Computed values

MgZrIrTl in #216 by HSE06 → theoretical band gap 1.02 eV
CuYGeS4 in #82 by PBEsol → theoretical band gap 0.94 eV
chalcopyrite ZnGeAs2 by mBJ → theoretical band gap 1.06 eV [experiment: band gap = 1.15 eV]
Zr3N4 in #166, -0.8% biaxial strain in the (0001) plane by GW (G0W0@HSE06) → theoretical band gap 1.63 eV [experiment: unstrained Zr3N4 (phase not stated): band gap = 2.2 eV (approximate value)]
ScInAl2N4 in Cm by HSE06 → theoretical band gap 3.43 eV
ZrO2 in P42/nmc, +4.5% shear strain between [100] and [001] by PBEsol → theoretical band gap 4.00 eV [experiment: unstrained ZrO2 (tetragonal, P42/nmc): band gap = 5.8 eV]
Nb5Pd in #65, -1% biaxial strain in the (010) plane by HSE06 → theoretical band gap 0.00 eV
BiAlS3 in #11 by PBEsol → theoretical band gap 1.35 eV
Au3Zn2Al in Cmmm, at 10 GPa by TASK → theoretical band gap 0.00 eV
CdGa4P4Se in #160 by HISS+SOC → theoretical band gap 2.44 eV
K2HgCl4 in C2/m by HSE06 → theoretical band gap 3.71 eV
Fr2MnI2Cl4 in #139, +1% biaxial strain in the (001) plane, other dimensions held by HSEsol → theoretical band gap 0.86 eV
VAsO5 in #129 by r2SCAN+D3(BJ) → theoretical band gap 2.03 eV
wurtz-stannite MgCu2SiS4, -2.4% biaxial strain in the (010) plane by HSE06 → theoretical band gap 3.24 eV [experiment: unstrained MgCu2SiS4 (orthorhombic, Pmn21): band gap = 3.2 eV]
Ti6SiAs in #200 by r2SCAN → theoretical band gap 0.00 eV
PbHg4Se2Te3 in R3m by r2SCAN → theoretical band gap 0.00 eV
V4As2CN in #164, on the lattice of V4Au2CN by PBEsol → theoretical band gap 0.00 eV
LaIr3Pt2 in #191, on the lattice of LaIr3Ni2 by r2SCAN+rVV10 → theoretical band gap 0.00 eV
SrCaNBr in #160 by HSE06 → theoretical band gap 3.23 eV
BaSr2NiO4 in #15 by HSE06 → theoretical band gap 3.27 eV
NbTiN2 in #26 by MS1 → theoretical band gap 0.00 eV
RuCu3Al4 in #65 by HSE06 → theoretical band gap 0.00 eV
GeSi2 in #164, +1% biaxial strain in the (0001) plane by GFN1-xTB (tight binding) → theoretical band gap 0.46 eV
K2PF5 in #107 by mBEEF → theoretical band gap 5.41 eV